{"compound": "CoNiAgAl3", "space_group": "P4mm", "method": "LDA", "DOS within ~0.4 eV of EF [states/eV per atom]": 0.417, "DOS spin polarization near EF [%]": 1.36, "largest local spin magnetic moment μ_spin [μ_B]": 0.380}
{"compound": "La2TiN2Te2", "space_group": "I4/mmm", "system": "on the lattice of La2TiN2Se2", "method": "PBEsol", "DOS within ~0.2 eV of EF [states/eV per atom]": 0.094}
{"compound": "BaTaCoO6", "space_group": "P312", "system": "magnetic moments in a 120° spiral", "method": "PBEsol", "net magnetization [Bohr magnetons per atom]": 0.00}
{"compound": "K2AgAuTe2", "space_group": "P-6m2", "method": "HSE06", "atomic volume [A^3/atom]": 32.2}
{"compound": "In7Pb5", "space_group": "Pmm2", "system": "under biaxial strain of +2.25% in the (001) plane, other dimensions fixed", "method": "r²SCAN", "remark": "doubtful", "energy relative to the unstrained structure [meV atom⁻¹]": 7.902}
{"compound": "Ca2Pt4AgSb3", "space_group": "P-4m2", "method": "r²SCAN", "remark": "doubtful", "DOS within ~0.2 eV of EF [states/eV per atom]": 0.380}
{"compound": "Co2Pt", "space_group": "C2/m", "system": "all spins aligned parallel", "method": "r²SCAN", "largest local spin magnetic moment μ_spin [μ_B]": 2.054}
{"compound": "Rb3TaTe4", "space_group": "I-43m", "method": "PET-OMat-S (machine-learned potential)", "frequency of the lowest Γ-point optical mode (negative values denote imaginary frequencies) [cm-1]": 35.31}
{"compound": "Y2CoCrO6", "space_group": "R-3", "method": "PBEsol", "isotropic shear modulus μ (Hill approximation) [GPa]": 82.30, "E_Hill [GPa]": 218.2, "elastic modulus C11 [GPa]": 356.8, "elastic modulus C12 [GPa]": 188.2, "elastic modulus C13 [GPa]": 135.7, "elastic modulus C33 [GPa]": 277.0}
{"compound": "pyrochlore Sc2Si2O7", "space_group": "Fd-3m", "system": "shear strain of +4.5% between the [001] and [110] directions", "method": "r²SCAN", "theoretical band gap [eV]": 4.19}
{"compound": "GeH3BCl5PSn", "space_group": "P2_1/m", "system": "under 1 GPa pressure", "method": "HSE06+D3(BJ)", "me* [m_e]": 1.01}
{"compound": "Ba2TbSbO6", "space_group": "Fm-3m", "method": "LDA", "net magnetization [Bohr magnetons per atom]": 0.60}
{"compound": "Ga6N2P3Sb", "space_group": "Pm", "method": "MACE-MPA-0 (machine-learned potential)", "enthalpy of formation [eV per atom]": -0.19}
{"compound": "Ag2CdGeSSe3", "space_group": "P1", "method": "HSE06", "ΔE relative to the Cm configuration [meV atom⁻¹]": 0.980}
{"compound": "VCuO2", "space_group": "P6_3/mmc", "system": "at the lattice parameters of ScCuO2", "method": "r²SCAN", "net magnetization [Bohr magnetons per atom]": 0.50}
{"compound": "Si7C", "space_group": "Pmm2", "system": "at the lattice parameters of Ge7C", "method": "r²SCAN", "mean NN distance [Å]": 2.223, "average Si-site bond length (first coordination sphere) [Å]": 2.364}
{"compound": "Mo2Co3Si4", "space_group": "Imm2", "system": "under biaxial strain of +3.6% in the (001) plane, other dimensions fixed", "method": "mBEEF", "DOS within ~0.2 eV of EF [states/eV per atom]": 0.752}
{"compound": "FeTe", "space_group": "P6_3/mmc", "method": "PET-OMat-S (machine-learned potential)", "enthalpy of formation [eV per atom]": 0.08}
{"compound": "MgCdPd4Ga2", "space_group": "P4/mmm", "method": "r²SCAN+rVV10", "DOS within ~0.2 eV of EF [states/eV per atom]": 0.367}
{"compound": "MnNi3S4", "space_group": "P-43m", "system": "on the lattice of ZnNi3S4", "method": "PBEsol+DMFT", "theoretical band gap [eV]": 0.00}
{"compound": "CsScH2P2O8", "space_group": "P2_1/c", "system": "under uniaxial strain of +4.5% in the [100] direction, other dimensions fixed", "method": "r²SCAN", "mean NN distance [Å]": 1.520, "shortest P–X distance (X in the first shell) [Å]": 1.518, "distance from P to its farthest first-shell neighbor [Å]": 1.611}
{"compound": "MnPtNiIn", "space_group": "F-43m", "system": "under 4 GPa pressure", "method": "WC", "DOS within ~0.2 eV of EF [states/eV per atom]": 0.588, "average Fermi velocity [10⁵ m/s]": 5.294, "DOS spin polarization near EF [%]": -28.11, "largest local spin magnetic moment μ_spin [μ_B]": 3.586}
{"compound": "Al2TaC2", "space_group": "C2/c", "method": "PET-OMAD-S (machine-learned potential)", "enthalpy of formation [eV per atom]": 0.04}
{"compound": "BaV3O8", "space_group": "P2_1/m", "method": "PBEsol+DMFT", "max. long-lived d moment (PM state) [μ_B]": 0.921, "maximum instantaneous local moment of a d shell [μ_B]": 1.595}
{"compound": "Co3Ni3Pd2", "space_group": "Pmmm", "method": "PBEsol", "net magnetization [Bohr magnetons per atom]": 1.02}
{"compound": "Hf2ZrSn2Se10", "space_group": "P-3m1", "method": "rev-vdW-DF2", "atomic volume [A^3/atom]": 25.6}
{"compound": "Sn7S2Se2Te3", "space_group": "C2/m", "system": "+3% uniaxial strain along [100]", "method": "PET-OMAD-S (machine-learned potential)", "energy relative to the unstrained structure [meV atom⁻¹]": 5.387, "uniaxial stress σ (positive in tension) [GPa]": 1.935}
{"compound": "CH3N3O2S", "space_group": "P-1", "measured": "a = 5.624, b = 5.95, c = 7.633 Å (single crystal, 120 K, single-crystal X-ray diffraction, on the paper's own axes)", "method": "HSE06+D3", "unit-cell edge length a [Å]": 5.680, "lattice parameter b [Å]": 5.938, "length of lattice vector c [Å]": 7.621, "calculated density [g/cc]": 1.762, "mean NN distance [Å]": 1.210}
{"compound": "MnCr2PbSe6", "space_group": "R3", "method": "r²SCAN", "atomic volume [A^3/atom]": 22.5}
{"compound": "MgSc2TiO", "space_group": "P4/mmm", "method": "MACE-MPA-0 (machine-learned potential)", "bulk modulus B0 [GPa]": 98}
{"compound": "TaWIr3Co3", "space_group": "Amm2", "system": "under 5 GPa pressure", "method": "HSE06", "DOS within ~0.2 eV of EF [states/eV per atom]": 0.156, "DOS spin polarization near EF [%]": 23.67, "largest local spin magnetic moment μ_spin [μ_B]": 1.774}
{"compound": "Pb2Ge3C", "space_group": "Cm", "system": "under 8 GPa pressure", "method": "PBEsol", "DOS within ~0.2 eV of EF [states/eV per atom]": 0.118}